First-principles data

With WC, we obtain for HfNi2Si2 (I4/mmm) a density of states within about 0.2 eV of the Fermi level of 0.524 states/eV per atom.
With GGA-PBEsol, we obtain for TiSi (100) (Cmmm) (9.1 Å film) (remark: doubtful) a density of states within about 0.2 eV of the Fermi level of 0.770 states/eV per atom.
With MACE-MPA-0 (machine-learned potential), we obtain for HfTi2N3 (P-3m1) a formation energy of -1.78 eV/atom.
With PBE+D3(BJ), we obtain for a sheet of MgIn2Se4 (R-3m) (1 layer) an electron affinity of 4.46 eV.
With LDA, we obtain for Li2AgAu5 (C222) a volume of 15.5 Å³/atom.
With SCAN, we obtain for BaClBr (100) (P4/nmm) (12.3 Å film) an electron affinity of 2.37 eV.
When SnS2 (P-3m1) is measured, the smallest direct gap is 2.88 eV (optical measurement). Calculations on 4H-SnS2 with HSE06@PBE yield a computed smallest direct gap of 2.198 eV.
Calculations on substitutional Cd on the Cr site in CuAlCr4S8 (I-4m2) (1 in 8) with GGA-PBE yield a substitution energy of 1.63 eV.
Calculations on substitutional Pd on the Ni site in PtNiSi2 (Pmc2_1) (1 in 8) with AM05 (remark: doubtful: it includes the strain energy of another functional's geometry) yield a substitution energy of 0.13 eV.
Calculations on WMoS2Te2 (Cm) with r²SCAN+D3(BJ) yield a computed smallest direct gap of 1.435 eV.
With GGA-PBE, we obtain for a neutral Al-on-Ag antisite in AgAl3 (P-1) (32-atom cell, Ag-rich) a formation energy of 0.04 eV.
Calculations on PdNi (C2/m) with MACE-MPA-0 (machine-learned potential) yield a shear modulus (Hill average) of 51.41 GPa, a Young's modulus (Hill average) of 140.0 GPa, a Poisson's ratio (Hill average) of 0.361, a longitudinal speed of sound in a polycrystal of 4.791 km/s, a transverse speed of sound in a polycrystal of 2.232 km/s and an elastic Debye temperature of 315.9 K.
Calculations on the neutral Zr vacancy in SrZrN2 (R-3m) (28-atom cell, from the pure elements) with PET-OMat-S (machine-learned potential) yield a formation energy of 10.40 eV.
Calculations on Ti (10-10) (P6/mmm) (9.0 Å film) with r²SCAN yield a density of states within about 0.2 eV of the Fermi level of 1.283 states/eV per atom.
Calculations on Ga3PAs2 (10-10) (P6_3mc) (6.8 Å film) with PBE+D3 yield an ionization energy of 4.91 eV.
With GGA-PBE, we obtain for substitutional Si on the N site (next to 2 In, 3 Sc and 1 Y) in YSc2InN4 (I-4m2) (1 in 16) (remark: doubtful) a net spin moment of the cell of 0.332 μB and a largest spin moment on one atom of 0.060 μB.
Calculations on Ta2NbRu3 (110) (P4/mmm) (4.3 Å film) with GGA-PBE yield a work function of 3.99 eV.
As measured, BaCl2 (Pnma) has a volume of 29.24 Å³/atom (diffraction). With PET-MAD-S 1.6 (machine-learned potential), we obtain for orthorhombic BaCl2 (Pnma) a volume of 29.6 Å³/atom.
With optB88-vdW, we obtain for InGaS3 (11-20) (R3c) (12.7 Å film) an electron affinity of 5.43 eV.
Calculations on WMoO6 (P4cc) with rSCAN yield a computed widest gap near the Fermi level of 1.188 eV and a computed gap between filled and empty levels of 1.188 eV.
Calculations on NiAuSn8 (C222) with r²SCAN yield a density of states within about 0.2 eV of the Fermi level of 0.367 states/eV per atom.
With GGA-PBE, we obtain for Ga substituting for Al in A15 Mo3Al (Pm-3n) (1 in 8) a lattice constant a of 4.965 Å, a mean distance from the doped site to its 12 nearest neighbours of 2.778 Å and a change in volume per atom of -0.013 %.
Calculations on the neutral Sn vacancy (site 5 of 11) in Os3Sn15O14 (Cm) (32-atom cell, from the pure elements) with r²SCAN yield a formation energy of 4.94 eV.
With PET-MAD-S 1.6 (machine-learned potential), we obtain for TaNb2V2N5 (P3m1) a bulk modulus of 280 GPa.
Calculations on the (11-20) surface of GeSiCSn (P3m1) (5.6 Å film) with AM05 yield a density of states within about 0.2 eV of the Fermi level of 0.348 states/eV per atom.
With HSE06@PBE, we obtain for InAlO3 (11-20) (R3m) (9.7 Å film) a computed smallest direct gap of 3.019 eV.
Calculations on the (010) surface of Ta2S5 (Pmmn) (7.5 Å film) with GGA-PBEsol yield an ionization energy of 5.38 eV.
With r²SCAN+D3(BJ)-ATM, we obtain for Ti3MoSi2C6 (100) (C2) (4.8 Å film) a surface energy of 1.81 J/m2.
Calculations on Pb2TeSe (P4/mmm) with MACE-MPA-0 (machine-learned potential) yield a volume of 33.0 Å³/atom.
Calculations on InAl3As3P (Cm) with GGA-PBEsol yield a density of 4.012 g/cm³, a mean distance to the nearest neighbour of 2.427 Å, a lattice constant a of 8.096 Å, a lattice constant b of 8.085 Å, a lattice constant c of 6.991 Å and a β of the conventional cell of 125.2 °.
Calculations on substitutional Ag on the Sn site in PbSnSTe (R3m) (1 in 7) with GGA-PBEsol (remark: doubtful) yield a substitution energy of 1.11 eV.
With PBE+D3(BJ), we obtain for O substituting for N (site 1 of 2) in beta-Ge3N4 (P63/m) (1 in 16) (remark: doubtful: it includes the strain energy of another functional's geometry) a substitution energy of -0.62 eV.